Computed values

[HSE06 with spin-orbit coupling] LaWN3 in R3c: conduction-band-edge spin splitting calculated with HSE06 = 253 meV, HSE06 band-gap energy (SOC included) = 1.85 eV, HSE06 VB-edge uniaxial spin fraction = 100 %, HSE06 spin-splitting energy ΔE at the VBM = 0.000 meV, linear-in-k spin-splitting parameter of the valence band edge from HSE06 = 0.06 eV Å, Eg^dir − Eg (HSE06+SOC) = 0.26 eV; vs experiment: band gap = 1.2 eV (powder)
[HSE06 with spin-orbit coupling] orthorhombic AlSiCN in Pmn2_1: conduction-band-edge spin splitting calculated with HSE06 = 2 meV, HSE06 band-gap energy (SOC included) = 3.99 eV, HSE06 spin-splitting energy ΔE at the VBM = 0.000 meV, linear-in-k spin-splitting parameter of the valence band edge from HSE06 = 0.00 eV Å, Eg^dir − Eg (HSE06+SOC) = 0.75 eV, valley splitting energy at the top of the valence band with the HSE06 hybrid functional = 0.000 meV
[HSE06 with spin-orbit coupling] rhombohedral nitrogen in R-3c: conduction-band-edge spin splitting calculated with HSE06 = 0.000 meV, HSE06 band-gap energy (SOC included) = 9.72 eV, HSE06 spin-splitting energy ΔE at the VBM = 0.000 meV, linear-in-k spin-splitting parameter of the valence band edge from HSE06 = 0.00 eV Å, HSE06 linear spin-splitting constant α_CBM = 0.00 eV Å, Eg^dir − Eg (HSE06+SOC) = 0.07 eV; vs experiment: N2 (Pa-3): optical gap = 8.5 eV (film, 6 K, VUV absorption)
[HSE06 with spin-orbit coupling] orthorhombic sodium monophosphide in P2_12_12_1: conduction-band-edge spin splitting calculated with HSE06 = 0.000 meV, HSE06 band-gap energy (SOC included) = 1.59 eV, HSE06 spin-splitting energy ΔE at the VBM = 3 meV, HSE06 linear spin-splitting constant α_CBM = 0.02 eV Å, Eg^dir − Eg (HSE06+SOC) = 0.04 eV, valley splitting energy at the top of the valence band with the HSE06 hybrid functional = 0.000 meV